formula	symmetry	experiment	method	atomic volume [Å^3/atom]
magnesium oxide	Fm-3m	volume 9.34 Å³/atom (300 K, diffraction)	DFT (r2SCAN)	9
MoReS2Te2	Imm2	-	PET-OMAD-S (machine-learned potential)	21
Ba3TaNbO8	R3m	-	DFT (PBE)	18
Te5Se	P1	-	DFT (PBEsol)	30
Nb2AlGa5	Cmmm	-	DFT (PBE)	16
ZrSnSe4	P2/m	-	PBE+D3(BJ)	25
As2Sb2S3Te3	P-1	-	r2SCAN+D3(BJ)	27
GeTiSn2O8	R3m	-	rigid-ion Morse (force field)	25
SRO	I4/mcm	SrRuO3 (Pnma): volume 12.08 Å³/atom (diffraction)	DFT (PBEsol)	12
Pt2GeSi	Pmc21	-	DFT (PBE)	16
MgCdZnO3	Cmc21	-	PBE+D3(BJ)	13
AgCuI2	P3m1	-	DFT (PBEsol)	30